Computed values

rSCAN predicts that cubic scandium arsenide in #221 (on the lattice of ScSb) has a calculated band gap Eg of 0.0 eV. Measurements on unstrained ScAs (Fm-3m) find a band gap of 0 eV (metallic, no gap).

r2SCAN predicts that orthorhombic Al3Ru4Ti in #63 has a formation energy of -0.8 eV/atom.

HSE06 gives tetragonal Pd3Y2Mg in #123 (remark: doubtful: the k-mesh, or the interpolation on it, may be too coarse) a DOS within ~0.2 eV of EF of 0.415 states/eV per atom.

PBEsol predicts that ScSi2 in Cmcm (+3% shear strain between [010] and [100]) has a DOS within ~0.2 eV of EF of 0.371 states/eV per atom, a strain-induced change in total energy of 3.893 meV/atom and a σ_shear of 2.540 GPa.

r2SCAN gives trigonal Zn3Cd3Se5Te in #156 (-0.8% biaxial strain in the (0001) plane) a strain-induced change in total energy of 1.196 meV/atom and a direction-averaged in-plane stress σip (positive for tension) of -0.777 GPa.

OFR2 gives CrAs2 in Pa-3 a DOS within ~0.4 eV of EF of 0.819 states/eV per atom, a spin polarisation near the Fermi level of 25.56 %, a largest single-site spin moment (m_max) of 2.814 Bohr magnetons and an energy per atom referenced to the C2/m structure of 106.0 meV/atom.

mBEEF gives tetragonal InRu4Zr5 in #123 (+1.2% uniaxial strain along [100]) (remark: doubtful) a DOS within ~0.2 eV of EF of 0.312 states/eV per atom.

PBEsol gives MnSiN2 in P63/mmc (remark: not the ground state) a calculated band gap Eg of 0.0 eV. In the lab, MnSiN2 (Pna21) shows a band gap of 3.5 eV (powder, diffuse reflectance).

SevenNet-0 (machine-learned potential) predicts that CdRhCo2C in P4/mmm has an elastic modulus C44 of 38.06 GPa, an isotropic Poisson ratio (VRH) of 0.344, a longitudinal sound velocity vl (polycrystalline) of 5.335 km s⁻¹, a polycrystalline shear wave velocity of 2.601 km s⁻¹ and a ΘD (elastic) of 379.2 K.

r2SCAN gives orthorhombic SnGePb8 in #44 a formation energy of 0.2 eV/atom.

mBJ predicts that SrBiO3 in P21/c (+3% biaxial strain in the (010) plane, other dimensions held) has an energy at which optical absorption first reaches 10 per micrometre of 1.481 eV, a reflectance (589 nm) of 10.59 %, a refractive index at a wavelength of 589 nm of 1.480, a 589 nm extinction coefficient of 0.686, a refractive index at a wavelength of 193 nm of 1.999 and a 193 nm extinction coefficient of 1.288.

GAM predicts that tetragonal Ni8Cr in #139 has a DOS within ~0.2 eV of EF of 1.848 states/eV per atom, a spin polarisation near the Fermi level of -29.33 % and a largest single-site spin moment (m_max) of 2.593 Bohr magnetons.

r2SCAN gives tetragonal Fe7Ge in #139 a formation energy of 0.0 eV/atom.

PET-OMAD-S (machine-learned potential) gives monoclinic Pb2Zn2KRb3 in #6 (-0.75% biaxial strain in the (001) plane) a strain-induced change in total energy of 0.219 meV/atom and a direction-averaged in-plane stress σip (positive for tension) of -0.116 GPa.

HSE06 gives rhombohedral Pt3HgMgSi in #160 a formation energy of -0.7 eV/atom.

PET-MAD-S 1.6+D3(BJ) (machine-learned potential) predicts that triclinic C16H10O4S10 in #2 (at 1 GPa) has a frequency of the lowest Γ-point optical mode (negative values denote imaginary frequencies) of 45.00 1/cm.

SCAN predicts that tetragonal Zn2N in #136 has a DOS within ~0.2 eV of EF of 0.418 states/eV per atom.

rev-vdW-DF2 predicts that orthorhombic Mo3WS6Se2 in #44 (at 2 GPa) has a directional harmonic mean hole mass ⟨1/mh*⟩⁻¹ of 0.732 m_e.

PET-OMat-S (machine-learned potential) gives monoclinic Pb3Ge5Se2Te6 in #8 a formation energy of -0.2 eV/atom.

r2SCAN predicts that monoclinic Pd8Mg6SbAs in #10 (+0.5% biaxial strain in the (001) plane) has a lattice parameter a of 7.807 angstrom, a unit-cell edge length b of 4.511 angstrom, a c-axis length of 7.769 angstrom, a theoretical density of 7.703 g/cm3, a mean nearest-neighbour (NN) spacing of 2.710 angstrom and a d_min(As–first shell) of 2.677 angstrom.

PBEsol predicts that rhombohedral Pd3CoY2 in #166 has a DOS within ~0.2 eV of EF of 0.851 states/eV per atom, a spin polarisation near the Fermi level of -43.77 %, a GH of 50.23 GPa, a Hill-averaged Young's modulus of 133.8 GPa, an elastic modulus C11 of 208.7 GPa and an elastic modulus C12 of 96.85 GPa.

MACE-MPA-0 (machine-learned potential) gives cubic MnTaVGe in #216 (remark: without LO-TO splitting) a highest optical phonon frequency at Γ of 225 1/cm.

SCAN+rVV10 gives hexagonal SrNaSb in #194 (remark: doubtful: the gap is so narrow that the bands may be inverted) an effective mass of electrons of 0.11 m_e.

PBEsol gives pyrochlore scandium disilicate an effective mass of electrons of 1.71 m_e.

optPBE-vdW gives tetragonal Zn2SnSiBi4 in #82 a DOS within ~0.2 eV of EF of 0.103 states/eV per atom.

HISS predicts that rhombohedral Lu2SiSe in #166 has a calculated band gap Eg of 0.0 eV.

r2SCAN gives AuHg2InS4 in Pmn21 a calculated band gap Eg of 1.2 eV.

PBEsol predicts that tetragonal Ni9Os2As in #123 has a DOS within ~0.4 eV of EF of 1.500 states/eV per atom.

rev-vdW-DF2 gives orthorhombic PbZrTe4 in #36 (at 1.5 GPa) an average volume per atom of 31 A^3/atom.

BLYP predicts that trigonal Al4Cu5Pt in #156 (-3.6% biaxial strain in the (0001) plane, other dimensions held) has a DOS within ~0.2 eV of EF of 0.282 states/eV per atom.

r2SCAN predicts that monoclinic PbGe7SeTe7 in #8 (-3% uniaxial strain along [100]) has a lattice parameter a of 14.70 angstrom and a mean nearest-neighbour (NN) spacing of 2.782 angstrom.

HSE06 gives orthorhombic LuSiNO2 in #74 an energy at which optical absorption first reaches 10 per micrometre of 6.120 eV, a reflectance (589 nm) of 13.79 %, a refractive index at a wavelength of 589 nm of 2.181, a 589 nm extinction coefficient of 0.000, a refractive index at a wavelength of 193 nm of 2.871 and a 193 nm extinction coefficient of 0.279.